First-principles data

In the lab, Sb (Pm-3m) shows a volume of 31.55 Å³/atom (diffraction).
Task: estimate the SCAN result for simple cubic Sb.
Answer: volume 29.0 Å³/atom

Experiment gives unstrained ZrTiO4 (alloy, Pbcn) a highest zone-centre phonon of 799 cm⁻¹ (Raman spectroscopy).
Task: estimate the PBE result for ZrTiO4 in Cmmm (-0.75% uniaxial strain along [001]) (remark: without LO-TO splitting).
Answer: top optical phonon 762 cm-1

Task: estimate the PBE result for PdSb in Fm3̄m.
Answer: bulk modulus 99 GPa

Q: What does rigid-ion Morse (force field) give for SnZrBa₂O₆ in P4/mmm?
A: The shear modulus (Hill average) is 99.11 GPa, the Young's modulus (Hill average) is 248.2 GPa, the elastic constant C11 is 325.0 GPa, the elastic constant C12 is 88.81 GPa, the elastic constant C13 is 90.37 GPa and the elastic constant C33 is 315.0 GPa.

Task: estimate the PET-MAD-S 1.6 (machine-learned potential) result for ordered Al₀.₇₅In₀.₂₅N in P4̄3m.
Answer: lowest optical phonon at the zone centre (negative if imaginary) 206.9 cm⁻¹

Measurements on FeNi3 (Cu3Au type, Pm-3m) find an ordered moment of 2.99 μB (for Fe, ordered state).
Task: estimate the LDA result for FeNi₃ in Fm3̄m.
Answer: mean Fermi velocity 2.405 10⁵ m/s and largest spin moment on one atom 2.745 μB

Q: What does PBE+D3(BJ) give for Ga₂Au₂SSe₃ in P3m1 (remark: doubtful)?
A: The mean distance from the Au site to its 4 nearest neighbours is 2.557 Å.

Q: What does LDA give for PtFe₂Mn in Pmm2 (-1.5% uniaxial strain along [010])?
A: The net moment is 2.21 μB/atom.

Q: What does PBEsol give for B3PSb2 in P3m1 (+2% biaxial strain in the (0001) plane)?
A: The volume is 16.3 Å³/atom.

Task: estimate the LDA result for Zn₂NdSi₂ in I4/mmm.
Answer: density of states within about 0.2 eV of the Fermi level 2.643 states/eV per atom, spin polarisation near the Fermi level 82.67 % and largest spin moment on one atom 3.295 μB

Task: estimate the PET-MAD-S 1.6 (machine-learned potential) result for ZnBa in Pm3̄m.
Answer: volume 33.7 Å³/atom

Task: estimate the HSEsol result for Th₂Sb₂TeSe in P2₁/m (at 3 GPa).
Answer: computed band gap 0.00 eV